Calculated properties

Crystal & Symmetry & System & Method & Remark & Result & measured \\
\hline
orthorhombic CaVO₃ & Pnma & - & r²SCAN & - & net magnetization 0.20 μB/atom & - \\
perovskite-type CdVO₃ & - & - & r²SCAN+U & - & theoretical density 6.58 g/cm³; ΔE vs. competing phases 45 meV/atom & - \\
monoclinic Cs₂₀As₄PoS₁₅F₈ & Cm & - & HSEsol & - & volume 35.5 A^3/atom & - \\
orthorhombic rubidium metaphosphate (RbPO₃) & Cmcm & - & r²SCAN+rVV10 & - & ΔE_f -2.41 eV per atom & RbPO3 (P21/c): formation enthalpy -1237 kJ/mol (298.15 K, National Bureau of Standards evaluation of decomposition pressures) \\
monoclinic Y₂Rh₂Si (111̄) & C2/c & - & r²SCAN & on (11−1), next to Rh and Y & dissociative chemisorption energy of CH₄ with fragments on neighbouring sites at the r²SCAN level -0.36 eV & - \\
CaHf4O9 & P-1 & (212) surface & r²SCAN & - & VBM depth below vacuum 6.69 eV & - \\
Sc3InHfN5 & R3m & (0001) surface & r²SCAN & - & surface energy per unit area 1.51 J m⁻² & - \\
FePd & P4/nmm & (102) surface & r²SCAN & - & surface energy per unit area 1.75 J m⁻² & - \\
BaAc6Sb4Te2Se & I4/mmm & - & r²SCAN+rVV10 & - & volume 37.9 A^3/atom & - \\
orthorhombic BeSiN2 & Pna21 & - & r²SCAN & - & theoretical density 3.24 g/cm³; cohesive energy E_c 5.91 eV per atom & density 3.24 g/cm³ (298 K, X-ray) \\
monoclinic Na₂MgGeO₄ & Pc & - & HSE & - & calculated band gap 5.14 eV & - \\
monoclinic LiRh₂O₄ & P2₁/c & - & r²SCAN & - & volume 10.3 A^3/atom & - \\